compound; symmetry; case; method; remark; result; observed
Ag2CuSbTe4; I-4; -; PET-MAD-S 1.6 (machine-learned potential); -; "polycrystalline shear modulus in the Voigt-Reuss-Hill approximation 10.46 GPa; VRH Young's modulus 29.00 GPa; C11 51.08 GPa; C12 40.46 GPa; C13 37.87 GPa; C33 48.49 GPa"; -
BiCsSe2; R-3m; on the lattice of SmCsSe2; r²SCAN; -; "polycrystalline shear modulus in the Voigt-Reuss-Hill approximation 19.01 GPa; VRH Young's modulus 47.92 GPa; C11 58.82 GPa; C12 15.05 GPa; C13 23.43 GPa"; -
Mg2AgAl; P6_3/mmc; -; EAM (force field); -; "polycrystalline shear modulus in the Voigt-Reuss-Hill approximation 15.17 GPa; VRH Young's modulus 41.73 GPa; C11 92.67 GPa; C12 66.68 GPa; C13 33.38 GPa; C33 69.54 GPa"; -
La2LuNi9; R-3m; -; SevenNet-0 (machine-learned potential); -; "polycrystalline shear modulus in the Voigt-Reuss-Hill approximation 36.59 GPa; VRH Young's modulus 99.68 GPa; C11 170.4 GPa; C12 101.6 GPa; C13 85.60 GPa; C33 197.8 GPa"; -
WRu2Co; R-3m; -; PET-OMat-S (machine-learned potential); -; "polycrystalline shear modulus in the Voigt-Reuss-Hill approximation 113.2 GPa; VRH Young's modulus 293.8 GPa; C11 409.6 GPa; C12 176.0 GPa; C13 143.3 GPa; C33 428.8 GPa"; -
AuCu2GaS4; Ama2; -; PET-OMAD-S (machine-learned potential); -; "polycrystalline shear modulus in the Voigt-Reuss-Hill approximation 20.23 GPa; VRH Young's modulus 56.29 GPa; frequency of the highest optical mode at Γ in the computed cell 336.8 cm^-1; ΔE relative to the I-42m configuration -1.567 meV/atom; Hill-averaged Poisson ratio 0.391; polycrystalline longitudinal sound velocity 4.409 km/s"; -
Ag3PS4; P-43m; -; PET-OMAD-S (machine-learned potential); -; "polycrystalline shear modulus in the Voigt-Reuss-Hill approximation 18.62 GPa; VRH Young's modulus 50.93 GPa; C11 81.41 GPa; C12 55.54 GPa; C44 23.76 GPa; Hill-averaged Poisson ratio 0.368"; -
Ba7AlBi2O2; I4/mmm; -; MACE-MPA-0 (machine-learned potential); -; "polycrystalline shear modulus in the Voigt-Reuss-Hill approximation 16.51 GPa; VRH Young's modulus 42.18 GPa; C11 57.38 GPa; C12 18.63 GPa; C13 19.66 GPa; C33 53.65 GPa"; -
Sc4RuAg3; P4/mmm; -; PET-OMat-S (machine-learned potential); -; "polycrystalline shear modulus in the Voigt-Reuss-Hill approximation 35.75 GPa; VRH Young's modulus 94.64 GPa; C11 136.2 GPa; C12 67.56 GPa; C13 71.79 GPa; C33 112.7 GPa"; -
MgNiC2; P4/nmm; -; PET-OMat-S (machine-learned potential); -; "polycrystalline shear modulus in the Voigt-Reuss-Hill approximation 54.91 GPa; VRH Young's modulus 145.1 GPa; C11 237.9 GPa; C12 81.65 GPa; C13 79.64 GPa; C33 260.7 GPa"; -
GaIn3N3As; P3m1; -; GGA-PBEsol; -; "polycrystalline shear modulus in the Voigt-Reuss-Hill approximation 28.19 GPa; VRH Young's modulus 77.61 GPa; C11 150.4 GPa; C12 74.34 GPa; C13 77.35 GPa; C33 189.9 GPa"; -
Sr2Bi2O7; C2/m; -; GGA-PBEsol; -; "polycrystalline shear modulus in the Voigt-Reuss-Hill approximation 17.72 GPa; VRH Young's modulus 48.86 GPa; Hill-averaged Poisson ratio 0.378; polycrystalline longitudinal sound velocity 4.056 km/s; S-wave velocity of the polycrystalline material 1.795 km/s"; -
Au9AgIn2; I4/mmm; I4/mmm order with 67% unlike pairs; SevenNet-0 (machine-learned potential); -; "polycrystalline shear modulus in the Voigt-Reuss-Hill approximation 3.75 GPa; VRH Young's modulus 11.12 GPa; frequency of the highest optical mode at Γ in the computed cell 116.4 cm^-1; ΔE relative to the P4/mmm configuration -8.063 meV/atom; Hill-averaged Poisson ratio 0.484; polycrystalline longitudinal sound velocity 2.772 km/s"; -
CuCoSnSe4; Imma; -; MACE-MPA-0 (machine-learned potential); -; "polycrystalline shear modulus in the Voigt-Reuss-Hill approximation 27.40 GPa; VRH Young's modulus 72.10 GPa; Hill-averaged Poisson ratio 0.316; polycrystalline longitudinal sound velocity 4.031 km/s; S-wave velocity of the polycrystalline material 2.091 km/s; Debye temperature derived from elastic moduli 252.2 K"; -
BaFeIrO6; P312; at 1.5 GPa; r²SCAN; doubtful; "polycrystalline shear modulus in the Voigt-Reuss-Hill approximation 41.04 GPa; VRH Young's modulus 109.5 GPa; C11 221.4 GPa; C12 123.5 GPa; C13 65.68 GPa; C33 117.8 GPa"; -
SrCuZnGe2; I-4m2; -; PET-OMat-S (machine-learned potential); -; "polycrystalline shear modulus in the Voigt-Reuss-Hill approximation 35.39 GPa; VRH Young's modulus 89.00 GPa; C11 117.6 GPa; C12 25.35 GPa; C13 37.55 GPa; C33 114.8 GPa"; -
InGeTe3; P2_1/m; -; PET-OMat-S (machine-learned potential); -; "polycrystalline shear modulus in the Voigt-Reuss-Hill approximation 5.44 GPa; VRH Young's modulus 15.09 GPa; Hill-averaged Poisson ratio 0.388; polycrystalline longitudinal sound velocity 2.250 km/s; S-wave velocity of the polycrystalline material 0.964 km/s; Debye temperature derived from elastic moduli 101.8 K"; InGeTe3 (R-3): longitudinal speed of sound 2.573 km/s (polycrystal), transverse speed of sound 1.452 km/s (polycrystal)
LiBa2CuAs2; P-6m2; -; PET-OMat-S (machine-learned potential); -; "polycrystalline shear modulus in the Voigt-Reuss-Hill approximation 29.34 GPa; VRH Young's modulus 71.92 GPa; C11 87.34 GPa; C12 23.29 GPa; C13 25.49 GPa; C33 71.44 GPa"; -
Ce4IrSeS2; P2/m; -; MACE-MPA-0 (machine-learned potential); -; "polycrystalline shear modulus in the Voigt-Reuss-Hill approximation 33.22 GPa; VRH Young's modulus 84.09 GPa; Hill-averaged Poisson ratio 0.266; polycrystalline longitudinal sound velocity 3.714 km/s; S-wave velocity of the polycrystalline material 2.098 km/s; Debye temperature derived from elastic moduli 238.8 K"; -
TaRuFeIn; F-43m; lattice fixed to that of TaRuFeAl; MACE-MPA-0 (machine-learned potential); -; "polycrystalline shear modulus in the Voigt-Reuss-Hill approximation 139.3 GPa; VRH Young's modulus 369.9 GPa; C11 513.0 GPa; C12 278.9 GPa; C44 156.6 GPa; Hill-averaged Poisson ratio 0.327"; -
KSnH; P2_1/m; -; PET-OMat-S (machine-learned potential); -; "polycrystalline shear modulus in the Voigt-Reuss-Hill approximation 7.75 GPa; VRH Young's modulus 19.41 GPa; Hill-averaged Poisson ratio 0.253; polycrystalline longitudinal sound velocity 2.760 km/s; S-wave velocity of the polycrystalline material 1.587 km/s; Debye temperature derived from elastic moduli 171.6 K"; -
ZnInAsSe; R3m; -; WC; -; "polycrystalline shear modulus in the Voigt-Reuss-Hill approximation 26.05 GPa; VRH Young's modulus 68.06 GPa; C11 98.97 GPa; C12 41.11 GPa; C13 35.14 GPa; C33 106.9 GPa"; -
Eu3ScPt4; P4/mmm; -; SevenNet-0 (machine-learned potential); -; "polycrystalline shear modulus in the Voigt-Reuss-Hill approximation 16.10 GPa; VRH Young's modulus 45.29 GPa; C11 89.76 GPa; C12 74.63 GPa; C13 72.19 GPa; C33 110.2 GPa"; -
Mg2Sc3AlO8; R-3m; -; rigid-ion Morse (force field); -; "polycrystalline shear modulus in the Voigt-Reuss-Hill approximation 72.60 GPa; VRH Young's modulus 190.6 GPa; C11 272.8 GPa; C12 124.8 GPa; C13 109.0 GPa; C33 291.5 GPa"; -